{"compound": "Ta2NbGe6", "space_group": "C222", "system": "(001) slab, 13.6-Å-thick slab", "method": "PBE", "work function [eV]": 4.38}
{"compound": "monoclinic HfO2", "space_group": "P21/c", "system": "(001) slab, 5.2-Å-thick slab", "method": "LDA", "remark": "doubtful: it includes the strain energy of another functional's geometry", "surface energy [J/m2]": 1.70}
{"compound": "La2Zn6Sn3", "space_group": "P-62m", "method": "PET-OMat-S (machine-learned potential)", "shear modulus (Hill average) [GPa]": 28.89, "Young's modulus (Hill average) [GPa]": 74.79, "elastic constant C11 [GPa]": 101.2, "elastic constant C12 [GPa]": 45.10, "elastic constant C13 [GPa]": 41.23, "elastic constant C33 [GPa]": 89.53}
{"compound": "SrPbO3", "space_group": "Cmcm", "method": "PBE", "volume [Å³/atom]": 15.0, "expt.": "SrPbO3 (Pnma): volume 14.54 Å³/atom (diffraction)"}
{"compound": "Na4OBr2", "space_group": "I4/mmm", "system": "(001) slab, 21.8-Å-thick slab", "method": "LDA", "mean distance to the nearest neighbour [Å]": 2.414, "distance between the film's outermost nuclei [Å]": 19.00, "shortest distance between two atoms [Å]": 2.197}
{"compound": "WMo3SeTe7", "space_group": "P3m1", "system": "neutral W on the Mo site (site 3 of 3), 36-atom supercell, elemental reference states", "method": "rVV10", "formation energy [eV]": 0.51}
{"compound": "MnSb4", "system": "slab cut parallel to the (110) plane, ~8 Å thick", "method": "LDA (VWN)", "magnetic moment [μB/atom]": 0.65}
{"compound": "CoFe", "space_group": "Cmmm", "system": "(100) slab, 5.6-Å-thick slab", "method": "PBEsol", "surface energy [J/m2]": 2.90}